{"formula": "VFe", "sg": "Fd3̄m", "xc": "OFR2", "V/N [Å^3/atom]": 11.8, "observed": "VFe (Pm-3m): volume 12.32 Å³/atom (diffraction)"}
{"formula": "LaCuTe₂", "sg": "P2₁/c", "case": "spin-paired calculation", "xc": "DFT (r2SCAN)", "V/N [Å^3/atom]": 28.3}
{"formula": "CoFe₂O₄", "sg": "Imma", "xc": "r2SCAN+U", "V/N [Å^3/atom]": 10.6}
{"formula": "Sc₅MgSi", "sg": "Cm", "xc": "DFT (r2SCAN)", "V/N [Å^3/atom]": 22.7}
{"formula": "Li₈Mn₃Ge₄O₁₅", "sg": "P1", "xc": "r2SCAN+U", "V/N [Å^3/atom]": 11.2}
{"formula": "TbMgPb", "sg": "I4/mmm", "xc": "DFT (r2SCAN)", "V/N [Å^3/atom]": 26.3}
{"formula": "SiO₂", "sg": "I4̄2d", "xc": "DFT (r2SCAN)", "V/N [Å^3/atom]": 16.9, "observed": "SiO2 (P3121): volume 12.62 Å³/atom (diffraction)"}
{"formula": "Al2SeF4", "sg": "Cmcm", "xc": "r2SCAN+rVV10", "V/N [Å^3/atom]": 15.6}